| crystal | symmetry | case | functional | remark | static dielectric constant | experimental value |
|---|---|---|---|---|---|---|
| Sr2ZrTiO6 | C2/m | (001) biaxial strain, ε = +0.8% | r²SCAN+D3(BJ)-ATM | - | 80.3 | - |
| alpha-Li2O | - | (110) biaxial strain, ε = +2.4% | PBEsol | - | 8.1 | unstrained Li2O (Fm-3m): static permittivity = 6 (at 7-15 GHz, before irradiation, microwave cavity perturbation) |
| InAsS4 | I-4 | - | PBEsol | - | 10.4 | - |
| SnS2 | Pna21 | - | r²SCAN | - | 8.8 | SnS2 (P-3m1): static permittivity = 17.8 (in the basal plane, infrared reflectivity) |
| CdSc2O4 | Fd-3m | - | r²SCAN | - | 15.3 | - |
| GaNbO4 | F-43m | +1.5% strain along [110], no Poisson relaxation | N12 | - | 4.4 | - |
| Rb2YSbTe4 | P2/m | same cell size and shape as K2YSbTe4 | PBEsol | - | 20.7 | - |
| Sr4AsBiO | I4mm | same cell size and shape as Sr4SbBiO | r²SCAN | - | 22.0 | - |
| SrMg2Si2O7 | Imm2 | - | r²SCAN | - | 21.0 | - |
| SrN6 | Fddd | - | PBEsol | - | 6.5 | static permittivity = 8.3 |
| Ga2Al4P3As3 | P-4m2 | - | PBEsol | doubtful | 11.9 | - |
| Ba4Hf3O10 | I4/mmm | at a pressure of 4 GPa | r²SCAN+D3(BJ) | - | 27.5 | - |
| LuBiO3 | R-3 | at a pressure of 2 GPa | PBEsol | - | 26.6 | - |
| Ba2BiBr | C2/m | - | PBEsol | doubtful | 17.7 | - |
| InAl2AsPSb | C2 | - | N12 | doubtful | 13.4 | - |
| LN-type ZnSnO3 | - | +4.5% strain along [1-100], no Poisson relaxation | r²SCAN | - | 19.8 | - |
| BaSr2Tl3S3Cl3 | Cm | - | PBEsol | - | 10.5 | - |
| Ga3AlPAs3 | Pmm2 | (001) biaxial strain, ε = -3% | PBEsol | doubtful | 13.5 | - |
| BeMg3TeS3 | R3m | - | GAM | - | 8.3 | - |
| CsTaF6 | Fm-3m | - | r²SCAN | - | 3.5 | - |
| A-type Y2O3 | P-3m1 | +3.6% shear strain between [0001] and [11-20] | r²SCAN+D3(BJ) | - | 18.1 | unstrained Y2O3 (cubic, Ia-3): static permittivity = 15 |
| ordered SrSe0.5Te0.5 | R-3m | - | PBEsol | - | 11.7 | - |
| SiC3N4 | Pm | - | r²SCAN+D3(BJ) | - | 7.5 | - |
| Ba2SrCaSe4 | Cmmm | - | PBEsol | - | 16.6 | - |
| InHCl | I4/mmm | - | PBEsol | - | 23.6 | - |
| tetragonal SrHfO3 | - | (100) biaxial strain, ε = +3% | PBEsol | - | 53.9 | unstrained SrHfO3 (Pnma): static permittivity = 19 (approximate value) |
| Na2Li2CaP2 | R-3m | -1.6% [1-100] uniaxial strain | PBEsol | doubtful | 15.7 | - |
| YTlSe2 | P63/mmc | - | r²SCAN | - | 21.5 | - |
| CsRb2ReO4 | I-4 | - | r²SCAN | - | 8.1 | - |
| MgZn4Te5 | I-4 | - | r²SCAN | - | 9.8 | - |
| AgTaO3 | C2/m | -1.6% biaxial strain in the (010) plane | r²SCAN | - | 16.7 | unstrained AgTaO3 (R3c): static permittivity = 150 (powder, dielectric measurement at 1 MHz) |
| Na2CdCl4 | Cmmm | - | PBEsol+D3(BJ) | - | 5.5 | - |